Simulation summary

Q: What does DFT-r2SCAN give for B2 ZrZn?
A: The lowest antisite pair formation energy is 2.24 eV.

Q: What does DFT-HSE06 give for Bi7Ga16WS32 [I4]?
A: The computed band gap is 2.11 eV.

Q: What does DFT-r2SCAN give for the (20-1) surface of Ca3NiSn3 [C2/m] (no spin)?
A: The work function Φ is 2.70 eV.

Q: What does RPBE give for the (0001) surface of Co2Al2Si [P-3m1]?
A: The O adsorption energy (RPBE) is -0.78 eV, the N adsorption energy (RPBE) is -0.05 eV and the nitrogen adsorption energy minus oxygen adsorption energy calculated with the RPBE functional is 0.728 eV.

Task: estimate the DFT-r2SCAN result for Rb2ZrTe3 [P2_1/c].
Answer: heat of formation -1.23 eV/atom

Q: What does DFT-PBEsol give for a dilute Co dopant in Ta5NbC6 [C2/m]?
A: The solution energy of Co relative to its pure element is 2.29 eV, the enthalpy of solution of Co at saturation is 2.29 eV and the change in supercell volume due to one Co atom is -2.9 Å3.

Task: estimate the DFT-r2SCAN result for Tm2TiO5 [Pnma].
Answer: modulus of elasticity in shear 77 GPa and Young's modulus 200 GPa

Q: What does DFT-r2SCAN give for a dilute Zr dopant in Ti2CN [P4/mmm]?
A: The solution energy of Zr relative to its pure element is -1.65 eV, the enthalpy of solution of Zr at saturation is 0.47 eV and the change in supercell volume due to one Zr atom is 6.0 Å3.

Task: estimate the DFT-r2SCAN result for the H(i) defect in Mg2RhSi2 [C2/m].
Answer: binding energy of a single interstitial H atom -0.24 eV, ΔV on adding one H atom 2.7 Å3 and change in total magnetic moment of the cell on adding one H atom 0.00 Bohr magnetons

Q: What does DFT-r2SCAN give for Ag16Cu8PdO4(PO4)7 [P1]?
A: The cell volume per atom is 12.8 A^3/atom.

Q: What does DFT-r2SCAN give for a (4-3-11)-oriented La3Pd4 surface [R-3]?
A: The surface energy is 0.95 J/m2.

Q: What does DFT-r2SCAN give for a dilute Mg solute in Mo3Si4 [I4/mmm]?
A: The solution energy of Mg relative to its pure element is 0.89 eV, the enthalpy of solution of Mg at saturation is 0.92 eV and the change in supercell volume due to one Mg atom is 4.1 Å3.

Q: What does DFT-HSE06 give for HfZr2N4 [Pnma] (carriers: holes)?
A: The HSE06 hole effective mass along the lightest direction is 0.55 m_0, the HSE06-calculated hole mass m_h along the highest-mass direction is 2.48 m_0, the assured hole DOS mass m_dh calculated with the HSE06 hybrid functional is 1.26 m_0, the hole Fermi surface complexity factor (HSE06) is 1.4, the assured valence-band Fermi surface complexity factor N_v*K* from HSE06 is 1.4 and the smallest HSE06-calculated vertical energy distance from the hole band to the next band near the VB edge is 0.27 eV.

Q: What does band alignment in G0W0 (on r2SCAN's bands) give for a (100)-oriented La2Bi4O9 surface [C2] (remark: the crystal distorts in a learned potential)?
A: The IP (G0W0) is 4.99 eV, the G0W0 electron affinity is 2.33 eV, the conduction-band margin for H₂ generation at pH 7 from one-shot GW is 1.70 eV, the hole driving force for water oxidation (G0W0, pH 7) is -0.27 eV and the lesser of the water reduction and oxidation margins at pH 7 from G_0W_0 band edges of the most stable face is -0.27 eV.

Task: estimate the r2SCAN+rVV10 result for UZrN2 [R-3m].
Answer: magnetization M 0.53 μB/atom

Q: What does DFT-r2SCAN give for the V(O) (q = 0) defect in NaTi2SbO6 [P4mm]?
A: The vacancy-induced change in total magnetic moment is 0.00 Bohr magnetons.

Task: estimate the DFT-r2SCAN result for a (10-12)-oriented Mg2ZrIr3 surface [P-3m1].
Answer: surface energy 2.11 J/m2

Task: estimate the r2SCAN+rVV10 result for PHSF2 [P21/c].
Answer: heat of formation -1.46 eV/atom

Q: What does r2SCAN+rVV10 give for the (110) surface of RuC4O4 [Ibam]?
A: The surface energy is 0.09 J/m2.

Task: estimate the r2SCAN+rVV10 result for KCuTe [P2_1/m] (spin polarization neglected).
Answer: cell volume per atom 26.5 A^3/atom
When KCuTe (P63/mmc) is measured, the volume is 28.57 Å³/atom (diffraction).

Task: estimate the DFT-r2SCAN result for Fe5Ir3 [Cmmm].
Answer: maximum local magnetic moment 3.28 Bohr magnetons, saturation magnetisation μ_0M_s 2.04 T, abs(P(E_F)) 37 % and energy change from FM to the most stable non-FM ordering 115 meV per magnetic atom

Q: What does DFT-r2SCAN give for the Cu(i) defect in Hf2Al4C5 [R-3m]?
A: The binding energy of a single interstitial Cu atom is -1.68 eV, the ΔV on adding one Cu atom is 7.3 Å3 and the change in total magnetic moment of the cell on adding one Cu atom is 0.00 Bohr magnetons.

Task: estimate the r2SCAN+rVV10 result for 1T-ZrS2.
Answer: cell volume per atom 22.9 A^3/atom

Task: estimate the r2SCAN+U result for a (10-1)-oriented FeO surface [C2/c].
Answer: E_ads(H) on an anion 1.37 eV

Task: estimate the optB86b-vdW result for LuOI [P4/nmm].
Answer: density 7.76 g/cm3 and energy above the convex hull of competing phases -86 meV/atom

Q: What does DFT-r2SCAN give for a (101)-oriented Ho2Rh3Si5 surface [Ibam]?
A: The work function Φ is 4.24 eV.

Task: estimate the DFT-r2SCAN result for the (150) surface of MgNiIn4 [Cmcm] (no spin).
Answer: work function Φ 4.12 eV

Q: What does r2SCAN+U give for the N(i) defect in Ba2Fe6O11 [Pnnm]?
A: The change in total magnetic moment of the cell on adding one N atom is 1 Bohr magnetons.

Task: estimate the DFT-r2SCAN result for the (213) surface of PdZn3 [I4/mmm].
Answer: work function Φ 4.43 eV

Task: estimate the DFT-PBEsol result for GdAuZn2 [Cmcm].
Answer: B_0 95 GPa

Q: What does DFT-r2SCAN give for Zr3Mn2Ni4 [P-1]?
A: The magnetization M is 0.58 μB/atom.

Q: What does r2SCAN+rVV10 give for the (010) surface of LiGaO2 [Pna21]?
A: The electron affinity (semilocal DFT) is 3.28 eV and the ionization energy (IE) calculated with a semilocal XC functional is 7.22 eV.